Computed values

PBEsol predicts that As substituting for Bi (site 1 of 2) in monoclinic BaBiO3 in C2/m (25% As) has a density of electronic states g(E) within roughly 0.4 eV on either side of the Fermi level of 0.018 states/eV per atom.
PBEsol predicts that Bi2Se2Te in Immm, No. 71 has a mean atomic volume of 33.3 A^3/atom. In experiments on Bi2Se2Te (R-3m), the volume is 29.43 Å³/atom (diffraction).
MS-B86bl gives a (001)-oriented Cd2SiO4 surface in Fddd, No. 70 (5.9 Å film) (remark: doubtful: it includes the strain energy of another functional's geometry) a specific surface energy of 0.64 J m⁻².
PBEsol+DMFT predicts that the (10-11) surface of Rh4Co in R-3m (4.6 Å film) has a largest long-lived d-shell local moment in the paramagnetic state of 1.262 Bohr magnetons, a maximum equal-time d-shell moment of 1.810 Bohr magnetons and a quasiparticle mass enhancement factor m*/m_b of 2.026.
PBE0 gives GaAl6As7 in I-4m2 a calculated maximum gap around the Fermi energy of 2.650 eV and a calculated energy of the lowest unoccupied state relative to the highest occupied state of 2.650 eV.
PBEsol predicts that a neutral Se_Te center in a sheet of ordered ZrSe1.5Te0.5 (36-atom cell) has a work function Φ of 5.11 eV.
PET-OMat-S (machine-learned potential) gives a neutral Se vacancy (site 1 of 2) in NbWS3Se in P3m1 (48-atom cell, from the pure elements) (remark: doubtful: it includes the strain energy of another functional's geometry) a formation energy E_f of 3.03 eV.
WC gives a (100)-oriented CaIrSn surface in P4/nmm, No. 129 (4.4 Å film) (remark: doubtful: it includes the strain energy of another functional's geometry) a specific surface energy of 1.00 J m⁻².
optPBE-vdW gives ordered Ba0.5Sr0.5ZnSn in P-3m1, No. 164 a density of electronic states g(E) within roughly 0.2 eV on either side of the Fermi level of 0.250 states/eV per atom.
r2SCAN+SOC gives a (110)-oriented TaNbSn surface in I4mm, No. 107 (12.4 Å film) a density of electronic states g(E) within roughly 0.2 eV on either side of the Fermi level of 0.940 states/eV per atom.
HSEsol gives Sn substituting for Si (site 1 of 2) in Nb3WSi2C6 in P3m1 (1 in 6) (remark: doubtful: the cell isn't fully relaxed) a density of electronic states g(E) within roughly 0.4 eV on either side of the Fermi level of 0.289 states/eV per atom.
HSE06 gives a (010)-oriented AgCdInS3 surface in Cm, No. 8 (8.1 Å film) a specific surface energy of 0.35 J m⁻².
PBEsol predicts that a slab cut parallel to the (11-20) plane of IrCo2Ni (about 8 Å thick, with Rh for the outermost Co) has a density of electronic states g(E) within roughly 0.2 eV on either side of the Fermi level of 1.518 states/eV per atom, a spin polarisation of the electronic states near the Fermi level of -37.54 % and a maximum local spin moment of 1.756 Bohr magnetons.
r2SCAN predicts that LaAu4AgGa2 in R-3m, No. 166 has a density of electronic states g(E) within roughly 0.2 eV on either side of the Fermi level of 0.337 states/eV per atom.
r2SCAN predicts that a (311)-oriented PtAg3 surface in Pm-3m, No. 221 (7.3 Å film) has a mean nearest-neighbour (NN) spacing of 2.763 Å, a slab thickness d between the centres of the outermost atoms of 6.045 Å and a shortest interatomic distance d_min of 2.737 Å.
HSE06 gives a neutral Vac_Ag center in NbCo4Ag in F-43m, No. 216 (24-atom cell) a density of electronic states g(E) within roughly 0.4 eV on either side of the Fermi level of 0.364 states/eV per atom, a spin polarisation of the electronic states near the Fermi level of -6.59 %, a total spin magnetic moment of the cell of 23.86 Bohr magnetons and a maximum local spin moment of 2.032 Bohr magnetons.
HSE06 gives a Br_S center in AgCuS in Cmcm, No. 63 (1 in 8) (remark: doubtful: it includes the strain energy of another functional's geometry) a substitution energy E_sub of 1.61 eV.
r2SCAN predicts that Br substituting for Se (3-fold site) in LaZr4Se8 in R-3m (1 in 16) has a density of electronic states g(E) within roughly 0.4 eV on either side of the Fermi level of 0.481 states/eV per atom.
EAM (force field) predicts that the (001) surface of Ti4W in P21/m (13.8 Å film) has a specific surface energy of 1.47 J m⁻².
OFR2 gives a neutral S vacancy in Zr4P3S in R-3m (32-atom cell) a density of electronic states g(E) within roughly 0.4 eV on either side of the Fermi level of 0.495 states/eV per atom.
TASK predicts that a (100)-oriented KCdAs surface in P4/nmm, No. 129 (11.3 Å film) has a calculated E_g^dir of 1.515 eV.
r2SCAN+rVV10 gives a Se_Cl center (site 2 of 2) in SrTl2SnCl6 in R3, No. 146 (1 in 18) (remark: doubtful: it relaxed to a cell whose proportions differ from the given one's by over 8%) a total spin magnetic moment of the cell of 1 Bohr magnetons and a maximum local spin moment of 0.280 Bohr magnetons.
MACE-MPA-0 (machine-learned potential) gives a neutral Sn_Ga center in Mg3GaSn4 in Pmmm, No. 47 (32-atom cell, from the pure elements) a formation energy E_f of 0.17 eV.
r2SCAN predicts that a (001)-oriented Y6NiBr10 surface in P-1, No. 2 (8.3 Å film) has a calculated bandgap of 0.87 eV.